DFT results

monoclinic Ag3P11 in Cm, #8, for T = 600 K
functional: r2SCAN meta-GGA
lattice contribution to the thermal conductivity parallel to a: 1.3 W/(m·K)
κ_ph ∥ b: 1.1 W/(m·K)
κ_L along c: 0.93 W/(m·K)

hexagonal Hf3GeN2 in P63/mmc, #194
functional: r2SCAN meta-GGA
F_vib(50 K): 48 meV per atom
F_vib(100 K): 45 meV per atom
F_vib(200 K): 30 meV per atom
F_vib(298 K): 6 meV per atom
F_vib(600 K): -107 meV per atom
F_vib(1000 K): -315 meV per atom

monoclinic Au2PtMgO4 in P2/m, #10, p-type conduction
functional: HSE06 + spin-orbit coupling
thermopower at 900 K for a doping level of 1e+18 cm⁻³: 302 μV/K
thermopower at 900 K for a doping level of 1e+19 cm⁻³: 373 μV/K
thermopower at 900 K for a doping level of 1e+20 cm⁻³: 199 μV/K
thermopower at 900 K for a doping level of 1e+21 cm⁻³: 95 μV/K

orthorhombic GeSbSe in Pnna, #52, for T = 600 K
functional: r2SCAN+rVV10
a-axis κ_ph within one 100 nm crystallite: 0.84 W/(m·K)
lattice thermal conductivity along the b axis within a single 100 nm grain: 1.0 W/(m·K)
grain-interior phonon thermal conductivity parallel to c at 100 nm grain size: 0.20 W/(m·K)

trigonal MoW3Se4S4 in P3m1, #156, for T = 600 K
functional: r2SCAN+rVV10
a-axis κ_ph within one 100 nm crystallite: 23 W/(m·K)
lattice thermal conductivity along the b axis within a single 100 nm grain: 23 W/(m·K)
grain-interior phonon thermal conductivity parallel to c at 100 nm grain size: 0.33 W/(m·K)

tetragonal MoAl2O6 in P42/mnm, #136, p-type conduction
functional: HSE06 + spin-orbit coupling
thermopower at 900 K for a doping level of 1e+18 cm⁻³: 700 μV/K
thermopower at 900 K for a doping level of 1e+19 cm⁻³: 502 μV/K
thermopower at 900 K for a doping level of 1e+20 cm⁻³: 306 μV/K
thermopower at 900 K for a doping level of 1e+21 cm⁻³: 129 μV/K

beta-ditantalum nitride
functional: r2SCAN meta-GGA
TCR at room temperature: 0.37 % per K
ρ(77 K): 4.9 μΩ cm
resistivity of a 8 nm nanowire along the most favorable of the three axes at room temperature: 28 μΩ cm
300 K current-weighted mean free path of conduction electrons: 6.1 nm
Drude lifetime τ_D at room temperature: 10 fs
electronic thermal conductivity κ_e at room temperature estimated using the Wiedemann-Franz law: 25 W/(m·K)

ZnAl4As4Se in R3m
functional: r2SCAN meta-GGA
one-dimensional rms displacement of Zn atoms at 298 K: 0.111 Å
one-dimensional rms displacement of Al atoms at 298 K: 0.091 Å
one-dimensional rms displacement of As atoms at 298 K: 0.085 Å
one-dimensional rms displacement of Se atoms at 298 K: 0.092 Å

rhombohedral NdTlSe2 in R-3m, #166, mobile electrons
functional: HSE06 hybrid DFT
thermopower at room temperature for a doping level of 1e+18 cm⁻³: -598 μV/K
thermopower at room temperature for a doping level of 1e+19 cm⁻³: -401 μV/K
thermopower at room temperature for a doping level of 1e+20 cm⁻³: -212 μV/K
thermopower at room temperature for a doping level of 1e+21 cm⁻³: -68 μV/K

orthorhombic CdMg3O4 in Pmmm, #47, p-type conduction
functional: HSE06 + spin-orbit coupling
thermopower at room temperature for a doping level of 1e+18 cm⁻³: 596 μV/K
thermopower at room temperature for a doping level of 1e+19 cm⁻³: 398 μV/K
thermopower at room temperature for a doping level of 1e+20 cm⁻³: 204 μV/K
thermopower at room temperature for a doping level of 1e+21 cm⁻³: 54 μV/K

2-manganese tetraphosphide
functional: r2SCAN meta-GGA
hole Fröhlich coupling constant: 0.27
Fröhlich α for electrons: 0.26

tetragonal CrErO4 in I4122, #98
functional: r2SCAN+U
heat of formation: -2.82 eV per atom

tetragonal C12H16AgBF4N4O2 in P-4, #81
functional: r2SCAN+rVV10
remark: without LO-TO splitting
highest Γ-point phonon frequency: 3100 cm^-1

trigonal SnCa2S3 in P-3m1, #164
functional: r2SCAN meta-GGA
static k value: 41.4

wollastonite (CaSiO3) in P-1, electrons
functional: r2SCAN + spin-orbit coupling
thermopower at room temperature for a doping level of 1e+18 cm⁻³: -404 μV/K
thermopower at room temperature for a doping level of 1e+19 cm⁻³: -213 μV/K
thermopower at room temperature for a doping level of 1e+20 cm⁻³: -68 μV/K

BaCu4S3 in Cmcm, holes
functional: HSE06 + spin-orbit coupling
thermopower at 600 K for a doping level of 1e+18 cm⁻³: 539 μV/K
thermopower at 600 K for a doping level of 1e+19 cm⁻³: 342 μV/K
thermopower at 600 K for a doping level of 1e+20 cm⁻³: 160 μV/K
thermopower at 600 K for a doping level of 1e+21 cm⁻³: 53 μV/K

Y3CrS6 in Pnnm, at 600 K
functional: r2SCAN meta-GGA
median phonon mean free path for heat conduction: 7.7 nm
κ-weighted median phonon speed: 2.8 km s⁻¹
median lifetime of the phonons responsible for heat conduction: 2.8 ps

thortveitite-type cadmium pyrovanadate, mobile electrons
functional: r2SCAN + spin-orbit coupling
thermopower at 900 K for a doping level of 1e+18 cm⁻³: -781 μV/K
thermopower at 900 K for a doping level of 1e+19 cm⁻³: -582 μV/K
thermopower at 900 K for a doping level of 1e+20 cm⁻³: -385 μV/K
thermopower at 900 K for a doping level of 1e+21 cm⁻³: -193 μV/K

tetragonal EuCaRb2Sb2 in P-4m2, #115, for T = 300 K
functional: r2SCAN+rVV10
median phonon mean free path for heat conduction: 23 nm
κ-weighted median phonon speed: 1.5 km s⁻¹
median lifetime of the phonons responsible for heat conduction: 14 ps

tetragonal Al2MgTe4 in I-4, #82, mobile electrons
functional: HSE06 + spin-orbit coupling
(PF/τ)_max (300 K, abs(S) ≥ 100 μV/K): 12 ×10¹⁰ W/(m K² s)

orthorhombic Cd3TeS2 in Fdd2, #43
functional: r2SCAN+rVV10 and r2SCAN
remark: signs depend on the cell's orientation
piezoelectric matrix element d15 (strain-charge form): -10.6 pC/N
piezoelectric matrix element d24 (strain-charge form): 10.8 pC/N
piezoelectric matrix element d31 (strain-charge form): -5.1 pC/N
piezoelectric matrix element d32 (strain-charge form): 5.2 pC/N
piezoelectric matrix element d33 (strain-charge form): 0.2 pC/N

orthorhombic SrV2O10P2 in Fdd2, #43
functional: r2SCAN+U and HSE06
max. longitudinal piezo coefficient e: 0.77 C/m2
highest longitudinal piezoelectric charge constant d: 4.2 pC/N
largest shear piezoelectric modulus d: 7.2 pC/N
absolute hydrostatic piezoelectric constant d_h: 3.9 pC/N
maximum longitudinal piezoelectric voltage coefficient: 41.7 mV m/N
largest electromechanical coupling k_t²: 2.4 %

monoclinic BiTeO4 in C2, #5, mobile electrons
functional: r2SCAN + spin-orbit coupling
(PF/τ)_max (300 K, abs(S) ≥ 100 μV/K): 8.1 ×10¹⁰ W/(m K² s)

novgorodovaite (Ca2(C2O4)Cl2·2H2O)
functional: r2SCAN meta-GGA
remark: without LO-TO splitting
highest Γ-point phonon frequency: 3481 cm^-1
experimental value: highest zone-centre phonon = 3351 cm⁻¹ (powder, FTIR in KBr pellet)

rhombohedral indium monosulfide (InS) in R-3m, #166, p-type conduction
functional: r2SCAN + spin-orbit coupling
largest ratio of power factor to scattering time at room temperature: 6.7 ×10¹⁰ W/(m K² s)
largest ratio of power factor to scattering time at 600 K: 16 ×10¹⁰ W/(m K² s)
largest ratio of power factor to scattering time at 900 K: 26 ×10¹⁰ W/(m K² s)

tetragonal AlPSe4 in P-42c, #112
functional: r2SCAN and r2SCAN+rVV10
n (E ⊥ c): 2.318
refractive index for polarisation parallel to the c-axis: 2.343

tetragonal AlInCu2S4 in I-42m, #121
functional: r2SCAN + spin-orbit coupling
remark: The undoped crystal's own electrons and holes change the coefficient by 10 μV/K or more up to 10¹⁸ per cm³ at 900 K, and the second set's often at heavier doping and lower temperature too. Those values hang on the gap, and on giving electrons and holes the same relaxation time. r2SCAN usually makes a gap too narrow. HSE06 gives these bands a gap of 1.75 eV
undoped Seebeck coefficient at 600 K: -505 μV/K
undoped Seebeck coefficient at 900 K: -340 μV/K

tetragonal Al2SbAs in I-42d, #122, for T = 300 K
functional: r2SCAN+rVV10
lattice contribution to the thermal conductivity parallel to a: 43 W/(m·K)
κ_ph ∥ b: 43 W/(m·K)
κ_L along c: 39 W/(m·K)

orthorhombic IrCo5 in Amm2, #38
functional: DFT (PBEsol)
EPC constant λ for minority-spin electrons: 0.51
minority-spin transport electron-phonon coupling constant: 0.54

chalcopyrite zinc tin phosphide, for T = 300 K
functional: r2SCAN meta-GGA
cubic anharmonic force as a percentage of the harmonic force at classical thermal displacements: 17
percent of heat-carrying phonon scattering due to four-phonon processes: 14
coherence contribution to lattice thermal conductivity in percent: 0.00

tetragonal GeSi3 in P-4m2, #115, mobile electrons
functional: HSE06 + spin-orbit coupling
largest ratio of power factor to scattering time at room temperature: 8.7 ×10¹⁰ W/(m K² s)
largest ratio of power factor to scattering time at 600 K: 35 ×10¹⁰ W/(m K² s)
largest ratio of power factor to scattering time at 900 K: 75 ×10¹⁰ W/(m K² s)

2H-tin(IV) sulfide in P-3m1, #164, for T = 300 K
functional: r2SCAN+rVV10
κ_lat: 11 W/(m·K)
lattice thermal conductivity κ_l in the absence of isotopic disorder: 12 W/(m·K)
polycrystalline lattice thermal conductivity (100 nm grain size): 6.5 W/(m·K)
thermal diffusivity due to phonons: 7.0 mm²/s
volumetric specific heat at constant volume: 1.63 MJ/(m³ K)
mode-heat-capacity-weighted average anharmonic linewidth as a percentage of frequency: 1.9
experimental value: SnS2 (P-3m1): thermal conductivity = 3.45 W/(m K) (nanostructure, 16 nm, in the basal plane, 295 K, microfabricated thermoelectric measurement platform)